Computed values

[GLLB-SC] Ga2AlN3 in P3m1, (0001)-plane biaxial strain: -1%: calculated smallest direct gap = 4.063 eV; vs measured: Ga2AlN3 (alloy, P63mc): band gap = 4.09 eV (film, photoluminescence peak)
[HSE06+D3] 1T-hafnium diselenide in P-3m1, ε_[0001] = +3%, uniaxial: calculated smallest direct gap = 2.242 eV, hole mass (harmonic mean over directions) = 0.266 m_e, energy relative to the unstrained cell = 1.170 meV/atom, uniaxial stress, positive in tension = 0.542 GPa; vs measured: unstrained HfSe2 (1T, P-3m1): smallest direct gap = 2.02 eV (reflectivity)